Computed values

MgS₂ in #205
functional: r²SCAN
cell parameter a: 6.095 angstrom
crystal density: 2.593 g/cc
average nearest-neighbor distance: 2.253 angstrom
shortest Mg–X distance (X in the first shell): 2.590 angstrom
distance from magnesium to the furthest atom in its first coordination sphere: 2.590 angstrom

Zn₃CoN in #123, ε_[001] = +1%, uniaxial
functional: r²SCAN
cell parameter a: 4.130 angstrom
unit-cell edge length c: 3.664 angstrom
crystal density: 7.150 g/cc
average nearest-neighbor distance: 2.111 angstrom
shortest Co–X distance (X in the first shell): 1.832 angstrom
distance from cobalt to the furthest atom in its first coordination sphere: 1.832 angstrom

Sc₃PdO in #140
functional: r²SCAN
cell parameter a: 6.090 angstrom
unit-cell edge length c: 8.829 angstrom
crystal density: 5.220 g/cc
average nearest-neighbor distance: 2.318 angstrom

2H delafossite CuAlO₂, (112̄0)-plane biaxial strain: -1.2%
functional: r²SCAN
cell parameter a: 2.824 angstrom
unit-cell edge length c: 11.16 angstrom
crystal density: 5.229 g/cc
average nearest-neighbor distance: 1.850 angstrom
shortest O–X distance (X in the first shell): 1.839 angstrom
distance from oxygen to the furthest atom in its first coordination sphere: 1.901 angstrom
observed: unstrained CuAlO2 (P63/mmc): a = 2.858, c = 11.293 Å (diffraction); unstrained CuAlO2 (rhombohedral, R-3m): density 5.104 g/cm³ (X-ray)